MACE-MPA-0 (machine-learned potential) run on cubic Ba4SO3 in #215 finished: ω_max(Γ) of the simulation cell = 341.2 cm-1, ΔE_mix vs. F-43m BaO and F-43m BaS = 46.95 meV/atom
r2SCAN meta-GGA run on rhombohedral ZnReF6 in #148, Al substituting for Zn, on 1 of 4 sublattice sites finished: M_tot per cell = 11 Bohr magnetons, maximum local spin moment = 1.783 Bohr magnetons
GGA-PBEsol run on BeCdO2 in I-42d, (110) surface, 6.5 Å film finished: surface energy γ = 1.0 J m⁻²
r2SCAN meta-GGA run on Heusler MgNi2Sb finished: V/N = 14 Å^3/atom [experiment: volume 13.84 Å³/atom (diffraction)]
r²SCAN+D3(BJ)-ATM run on monoclinic magnesium heptaboride (MgB7) in #12, Cl substituting for B (site 1 of 5), on 1 of 56 sublattice sites finished: substitutional energy = 7.4 eV
optB86b-vdW run on rhombohedral InGa4NAs4(11-20) in #160, 7.8 Å thick finished: calculated electronic band gap = 0.9 eV
r2SCAN meta-GGA run on CdI2-type palladium ditelluride, Ru substituting for Pd, on 1 of 9 sublattice sites finished: lattice parameter along the a axis = 4.056 Å, cell length c = 5.234 Å, ⟨dNN⟩ (dopant site, 6-fold coordination) = 2.635 Å, ΔV_atom/V_atom = -0.442 %
HSE06 hybrid DFT run on trigonal Hf3VAl2C2 in #156 finished: density of states within about 0.4 eV of the Fermi energy = 0.328 states/eV per atom